| compound | symmetry | system | theory | remark | result | measured |
|---|---|---|---|---|---|---|
| Ga3B2As4Sb | Imm2 | - | r2SCAN | without LO-TO splitting | highest zone-center phonon frequency 584 cm⁻¹ | - |
| ScAu5 | F-43m | - | HSE06 | doubtful: the k-mesh, or the interpolation on it, may be too coarse | density of states within about 0.2 eV of the Fermi level 0.519 states/eV per atom | - |
| AgCu | I4_1/amd | - | r2SCAN | - | density 9.861 g/cm³; mean distance to the nearest neighbour 2.707 Å; lattice constant a 3.828 Å; lattice constant c 7.878 Å; mean distance from the Ag site to its 12 nearest neighbours 2.733 Å | AgCu (amorphous): density = 9.75 g/cm³ (metallic glass) |
| Zr4AuIn3 | P4/mmm | - | SevenNet-l3i5 (machine-learned potential) | - | bulk modulus 96 GPa | - |
| Hf3Ru2Au | P4/mmm | on the lattice of Hf3Ru2Cu | r2SCAN+rVV10 | - | density of states within about 0.2 eV of the Fermi level 0.408 states/eV per atom | - |
| alpha-SeO2 | - | - | rVV10 | - | volume 15.2 Å³ per atom | volume = 14.75 Å³/atom (286 K, diffraction) |
| Sn2Bi2Te5 | P-3m1 | - | rSCAN | - | hole mass (harmonic mean over directions) 0.184 m_e | - |
| zircon-type YVO4 | - | -3% biaxial strain in the (001) plane | r2SCAN | - | strain normal to the (001) plane 1.924 % | - |
| SrLaGa4 | I-4m2 | - | rMS-RPBEl | - | computed band gap 0.00 eV | - |
| La2InCuSi2 | P-6m2 | - | HSE06 | - | computed band gap 0.00 eV | - |
| Na8SF6 | R-3 | - | PET-MAD-S 1.6 (machine-learned potential) | - | elastic constant C11 57.97 GPa; elastic constant C12 35.34 GPa; elastic constant C13 18.11 GPa; elastic constant C33 38.87 GPa; elastic constant C44 6.96 GPa | - |
| GaAlTe2 | P-6m2 | - | vdW-DF2 | - | volume 34.9 Å³ per atom | - |
| Zr3IrCuNiAl3 | P-6 | - | r2SCAN | - | density 7.444 g/cm³; mean distance to the nearest neighbour 2.608 Å; lattice constant a 6.991 Å; lattice constant c 3.526 Å; mean distance from the Cu site to its 9 nearest neighbours 2.743 Å | - |
| LaAgTe2 | P-42_1m | - | MACE-MPA-0+D3(BJ) (machine-learned potential) | - | shear modulus (Hill average) 15.52 GPa; Young's modulus (Hill average) 40.27 GPa; elastic constant C11 49.69 GPa; elastic constant C12 28.06 GPa; elastic constant C13 24.49 GPa; elastic constant C33 45.86 GPa | - |
| CaZnGa | P63/mmc | at 0.5 GPa | SG4 | - | volume 20.3 Å³ per atom | - |
| In2BP2Sb | P3m1 | - | PET-OMat-S (machine-learned potential) | - | volume 23.4 Å³ per atom | - |